At the DFT-PBEsol level, Zr<sub>3</sub>Pd<sub>2</sub>NiAl<sub>3</sub> in P-62m, No. 189 (+1% uniaxial strain parallel to [11-20]) shows a density of states within about 0.2 eV of the Fermi level of 0.477 states/eV per atom, an energy relative to the unstrained cell of 0.686 meV/atom and a uniaxial stress, positive in tension of 1.423 GPa.
At the DFT-HSE06 level, Cr<sub>4</sub>AuGeC<sub>2</sub> in P-6m2, No. 187 shows a density of states within about 0.2 eV of the Fermi level of 0.482 states/eV per atom, a shear modulus (Hill average) of 89.23 GPa, a Young's modulus (Hill average) of 236.2 GPa, an elastic constant C11 of 384.3 GPa, an elastic constant C12 of 149.6 GPa and an elastic constant C13 of 150.5 GPa.
At the rSCAN level, Mg<sub>5</sub>CuIn in P4/mmm, No. 123 shows a density of states within about 0.2 eV of the Fermi level of 0.300 states/eV per atom.
According to optPBE-vdW, UIrAl in P-62m, No. 189 has a density of states within about 0.2 eV of the Fermi level of 1.509 states/eV per atom, a spin polarisation near the Fermi level of 48.36 % and a largest spin moment on one atom of 1.647 μB. In the lab, it shows an ordered moment of 0.93 μB (for U, neutron diffraction).
According to MS-PBEl, PdAu<sub>6</sub> in R-3m, No. 166 has a density of states within about 0.2 eV of the Fermi level of 0.307 states/eV per atom.
At the DFT-HSE06 level, TiWCo<sub>3</sub> in Cc, No. 9 shows a density of states within about 0.2 eV of the Fermi level of 0.549 states/eV per atom.
At the DFT-r2SCAN level, Zr<sub>6</sub>In<sub>2</sub>N in P4/mmm, No. 123 (-1% uniaxial strain parallel to [110]) shows a density of states within about 0.2 eV of the Fermi level of 0.931 states/eV per atom, an energy relative to the unstrained cell of 0.808 meV/atom and a uniaxial stress, positive in tension of -1.210 GPa.
According to DFT-PBEsol, LaNiO3 in R-3c (+2.4% uniaxial strain along [1-100]) (remark: doubtful: the average over energy may be far from the value at the Fermi level itself, and can even change the other way) has a density of states within about 0.2 eV of the Fermi level of 0.353 states/eV per atom.
According to DFT-r2SCAN, TaTiSe<sub>4</sub> in P-3m1, No. 164 has a density of states within about 0.2 eV of the Fermi level of 0.434 states/eV per atom.
According to DFT (LDA), VTiCN in R3m (on the lattice of VHfCN) has a density of states within about 0.2 eV of the Fermi level of 0.519 states/eV per atom and a mean Fermi velocity of 3.640 10⁵ m/s.
According to DFT (LDA), HgInPTe in R3m has a density of states within about 0.2 eV of the Fermi level of 0.051 states/eV per atom.
At the DFT-r2SCAN level, In<sub>2</sub>BSbAs<sub>2</sub> in Imm2, No. 44 (-0.5% uniaxial strain parallel to [100]) shows a density of states within about 0.2 eV of the Fermi level of 0.111 states/eV per atom, an energy relative to the unstrained cell of 0.203 meV/atom and a uniaxial stress, positive in tension of -0.410 GPa.
According to v2-sregTM, MgLuPd4In2 in R-3m (+0.75% uniaxial strain along [0001]) has a density of states within about 0.2 eV of the Fermi level of 0.373 states/eV per atom.
At the DFT-PBEsol level, CaNi2As2 in P4/nmm (-4.5% biaxial strain in the (001) plane) (remark: doubtful: the k-mesh, or the interpolation on it, may be too coarse) shows a density of states within about 0.2 eV of the Fermi level of 0.545 states/eV per atom.
According to SOGGA, RuNiPtAl in F-43m, No. 216 has a density of states within about 0.2 eV of the Fermi level of 1.433 states/eV per atom and a mean Fermi velocity of 1.646 10⁵ m/s.
At the OFR2 level, AgCu<sub>2</sub>Al<sub>4</sub> in R-3m, No. 166 shows a density of states within about 0.2 eV of the Fermi level of 0.280 states/eV per atom.
According to r2SCAN+SOC, BaCaTaNbO6 in F-43m has a density of states within about 0.2 eV of the Fermi level of 0.264 states/eV per atom.
According to rSCAN, FeSbP in Pmn21 (on the lattice of RuSbP) has a density of states within about 0.2 eV of the Fermi level of 0.251 states/eV per atom.
According to rev-vdW-DF2, SnBiTe<sub>3</sub> in P2<sub>1</sub>/m, No. 11 (remark: doubtful) has a density of states within about 0.2 eV of the Fermi level of 0.520 states/eV per atom.
According to PBEsol+SOC, MgPtNiIn in F-43m (+1% uniaxial strain along [111]) has a density of states within about 0.2 eV of the Fermi level of 0.519 states/eV per atom and a mean Fermi velocity of 6.456 10⁵ m/s.
At the optB88-vdW level, Ce<sub>2</sub>N<sub>2</sub>Cl<sub>5</sub> in Cmmm, No. 65 (pressure: 4 GPa) (remark: doubtful: the run may have ended in a false, metastable or unconverged electronic or spin state) shows a density of states within about 0.2 eV of the Fermi level of 1.673 states/eV per atom.
According to PBEsol+SOC, CoPd in Pmma, No. 51 (-3% (001) biaxial strain) has a density of states within about 0.2 eV of the Fermi level of 0.994 states/eV per atom, a largest spin moment on one atom of 1.867 μB and a largest orbital moment on one atom, in size of 0.079 μB. When unstrained Co0.5Pd0.5 (alloy, Fm-3m) is measured, the ordered moment is 1.97 μB (for Co, magnetic diffuse neutron scattering).
At the MS2 level, Ti<sub>6</sub>ZnGa in Pm-3, No. 200 shows a density of states within about 0.2 eV of the Fermi level of 0.788 states/eV per atom.
According to DFT-r2SCAN, TiRuNi<sub>3</sub>Co<sub>3</sub> in Amm2, No. 38 (fixed TiRuNi<sub>3</sub>Al<sub>3</sub> cell) (remark: doubtful: the cell isn't fully relaxed) has a density of states within about 0.2 eV of the Fermi level of 1.033 states/eV per atom, a spin polarisation near the Fermi level of -65.12 % and a largest spin moment on one atom of 2.052 μB.